- ZnSbAs2 (space group Cm), on the lattice of SnSbAs2: DFT (r2SCAN) (remark: doubtful: it relaxed to a cell whose proportions differ from the given one's by over 8%) computed electronic band gap 0.00 eV
- Mg₂HfO₄ (space group Fd3̄m, No. 227): vdW-DF-cx computed electronic band gap 4.51 eV
- RuCuP (space group F4̄3m, No. 216), keeping the RuPdP lattice: optB88-vdW computed electronic band gap 0.00 eV
- gamma-caesium lead triiodide (space group Pnma, No. 62), under uniaxial strain of -0.8% in the [100] direction: hybrid DFT (HSE06) computed electronic band gap 3.24 eV
- AgAuAlGaSe4 (space group I-4): HISS+SOC computed electronic band gap 1.66 eV
- Li₂GeI₄ (space group C2/m, No. 12), keeping the Li₂SnI₄ lattice: hybrid DFT (HSE06) computed electronic band gap 2.88 eV
- lithium zinc orthophosphate (LiZnPO₄) (space group I4̄, No. 82): hybrid DFT (HSE06) computed electronic band gap 6.24 eV
- ordered Ir₃Si₀.₅Ge₀.₅ (space group I4̄2m, No. 121): rSCAN computed electronic band gap 0.00 eV
- Na₂SrCdCl₆ (space group Fm3̄m, No. 225): DFT (PBEsol) computed electronic band gap 3.66 eV
- Sn₃Zn₂SeSTe₃ (space group Cm, No. 8): DFT (PBEsol) (remark: doubtful: the gap is so narrow that the bands may be crossed or inverted) computed electronic band gap 0.04 eV
- ScHfTi₂O₄ (space group P2/m, No. 10), keeping the ScHfTi₂N₄ lattice: PBEsol+DMFT computed electronic band gap 0.00 eV
- TiSn₃S₆Te₂ (space group P3m1, No. 156), under uniaxial strain of -3% in the [112̄0] direction: HSE06+D3(BJ) computed electronic band gap 0.00 eV
- LiHfPtIn (space group F4̄3m, No. 216): WC computed electronic band gap 1.09 eV
- lanthanum ditelluride (LaTe₂) (space group C2/m, No. 12), under uniaxial strain of +1.5% in the [100] direction: DFT (PBEsol) computed electronic band gap 0.45 eV
- ordered KRbS₀.₅Se₀.₅ (space group P4mm, No. 99): DFT-LDA computed electronic band gap 1.77 eV
- LuScZnIn (space group I4/mmm, No. 139), (110) biaxial strain, ε = +1.5%: SG4 computed electronic band gap 0.00 eV
- CdZn₂S₃ (space group Imm2, No. 44): hybrid DFT (HSE06) computed electronic band gap 2.88 eV
- ordered In₀.₂₅Al₀.₇₅Sb₀.₂₅As₀.₇₅ (space group P3m1, No. 156), keeping the GaAl₃SbAs₃ lattice: hybrid DFT (HSE06) computed electronic band gap 1.23 eV
- B₂AsN (space group P4̄m2, No. 115), (001) biaxial strain, ε = +1.5%: DFT (PBEsol) computed electronic band gap 0.00 eV
- Ba₃Mn₂O₅ (space group Immm, No. 71): hybrid DFT (HSE06) (remark: not the ground state) computed electronic band gap 0.00 eV
- molybdenum dinitride (MoN₂) (space group P6̄m2, No. 187), (0001) biaxial strain, ε = -1%: rVV10 computed electronic band gap 0.95 eV
- Ga₃BP₄ (space group R3m, No. 160): hybrid DFT (HSE06) computed electronic band gap 1.57 eV
- ScAlN2 (space group P-4m2), +2% biaxial strain in the (001) plane, other dimensions held: DFT (PBEsol) computed electronic band gap 2.10 eV
- Ag₂HgGeS₃Te (space group Cm, No. 8), (001) biaxial strain, ε = -1.5%: r2SCAN0 computed electronic band gap 1.79 eV
- CrB-type nickel monoboride, under uniaxial strain of -1.5% in the [010] direction: TM computed electronic band gap 0.00 eV; vs expt.: unstrained NiB (Cmcm): band gap = 0 eV (metallic, no gap)
- ordered ZnS₀.₂Se₀.₈ (space group R3m, No. 160), (112̄0) biaxial strain, ε = -2.4%: optB86b-vdW computed electronic band gap 1.34 eV; vs expt.: ZnS0.2Se0.8 (P63mc): band gap = 2.84 eV (nanostructure, UV-vis absorption edge)
- beta-strontium dibromide (space group Fm3̄m, No. 225): hybrid DFT (HSE06) computed electronic band gap 5.33 eV
- ScLa₂Y (space group P4/mmm, No. 123): DFT-LDA computed electronic band gap 0.00 eV
- ordered K₀.₅Na₀.₅TlI₂ (space group P2/m, No. 10), under uniaxial strain of +3% in the [100] direction: GW (G₀W₀@r2SCAN) computed electronic band gap 4.44 eV
- ordered Mg₀.₄Cd₀.₂Zn₀.₄Se (space group R3m, No. 160), keeping the Mg₂CdZn₂S₅ lattice: hybrid DFT (HSE06) computed electronic band gap 2.72 eV
- In₂AlP₂As (space group P3m1, No. 156): SCAN computed electronic band gap 1.35 eV
- cubic ReO3 (space group Pm-3m), +1% uniaxial strain along [111]: hybrid DFT (HSE06) computed electronic band gap 0.00 eV; vs expt.: unstrained ReO3 (Pm-3m): band gap = 0 eV (a metal, no gap)